Calculated properties

Crystal	Symmetry	System	observed	Method	Result
InLa2CaH	P4/mmm, No. 123	-	-	r²SCAN	largest atomic moment 0.10 μB; magnetisation 0.07 T; size of the spin polarisation at Fermi level 26 %
PdIrLu2	Fm-3m, No. 225	-	-	PBEsol with the coupling to phonons	Sommerfeld coefficient γ 4.70 mJ/(mol K²)
KAgCl2	P4/mmm	-	-	r2SCAN+rVV10	volume 26 Å³/atom
PtBaO2	Cmcm, No. 63	-	-	HSE	theoretical least direct gap 3.56 eV
TbLuW2C3	Cm	-	-	r²SCAN	formation energy -0.4 eV/atom
Zn2CdNi3	P4/mmm, No. 123	-	-	r²SCAN	net magnetic moment 0.0 μB/atom
Na2RbB3O6	Cc, No. 9	-	-	r²SCAN	static dielectric constant 6
SnKO2F	Pmma, No. 51	-	-	r²SCAN	density 5.04 g/cm³; cohesive energy 4.29 eV/atom
InBa2O3Br	P4/nmm, No. 129	temperature: 300	-	r²SCAN	free path beyond which half of the heat is carried at 300 K by the Boltzmann equation in r2SCAN 9.7 nm
trigonal ZrLi2F6	-	-	-	r²SCAN	net magnetic moment 0.0 μB/atom
Mn2MgF6	R3, No. 146	-	-	r2SCAN+U	volume 13 Å³/atom
RuLaP	I41md, No. 109	-	-	r²SCAN	theoretical band gap 0.0 eV
LaSbS	Imm2, No. 44	-	-	r²SCAN	net magnetic moment 0.0 μB/atom
CNCl	Pmmn	-	volume = 21.63 Å³/atom (diffraction)	optB86b-vdW	volume 20 Å³/atom
LiNaS	P4/nmm, No. 129	temperature: 300	-	Boltzmann equation in PET-MAD (on a structure that the potential relaxed and DFT didn't)	free path beyond which half of the heat is carried at 300 K by the Boltzmann equation in a learned potential 8.1 nm
Be2MgF6	C2, No. 5	-	-	r²SCAN	theoretical band gap 8.1 eV
Tb3Rh4In	P4/mmm	-	-	a learned potential, Reuss's bound at 300 K, on a structure that the potential relaxed and DFT didn't	Reuss bulk modulus at 300 K by a learned potential 119.3 GPa
CaNiGe	Pnma	-	-	r²SCAN	width of the hyperbolic range of photon energy 0.00 eV; chroma C* 8; lightness L* 67; redness a* 5; yellowness b* -6; least plasma energy over polarisations 3.04 eV
KICl2	Pa-3, No. 205	-	-	r2SCAN+rVV10	net magnetic moment 0.0 μB/atom
MgCs6C48	P6/mmm, No. 191	-	-	r²SCAN	volume 14 Å³/atom
Ga3ScTl2O9	P63cm, No. 185	temperature: 300	-	Boltzmann equation in PET-MAD, on a structure that the potential relaxed and DFT didn't	share of the lattice thermal conductivity that is tunnelling between modes at 300 K by the Boltzmann equation in a learned potential 8 %; share of the heat-carrying phonons' scattering that is by four-phonon collisions at 300 K by the Boltzmann equation in a learned potential 6 %; free path beyond which half of the heat is carried at 300 K by the Boltzmann equation in a learned potential 57.4 nm
MnSbO4	Cmmm, No. 65	-	-	r2SCAN+rVV10	largest atomic moment 3.27 μB; magnetisation 0.00 T; lead of parallel spins over the best other order -66 meV per magnetic atom
ScLiS2	P-3m1, No. 164	-	-	r2SCAN+rVV10	formation energy -2.0 eV/atom
NiThSi2	Cmcm, No. 63	-	-	r²SCAN	formation energy -0.9 eV/atom
CdNa2Te2	Ibam, No. 72	-	-	r2SCAN+rVV10	density 4.48 g/cm³; cohesive energy 2.58 eV/atom
Li3ScP2	P-3m1	-	-	r²SCAN	formation energy -1.1 eV/atom
CuCaSbF	P4/nmm, No. 129	-	-	r2SCAN+rVV10	net magnetic moment 0.0 μB/atom
CsIn(CO3)2	R-3	-	-	HSE	static dielectric constant 7
Mo5B4C	P-4m2, No. 115	-	-	r²SCAN	net magnetic moment 0.0 μB/atom
InCsGeTe4	P2, No. 3	-	-	r2SCAN+rVV10	volume 42 Å³/atom
NaTlI	Cmcm	-	-	r2SCAN+rVV10	net magnetic moment 0.0 μB/atom
InPtCa2	Fm-3m, No. 225	-	-	r²SCAN	formation energy -0.6 eV/atom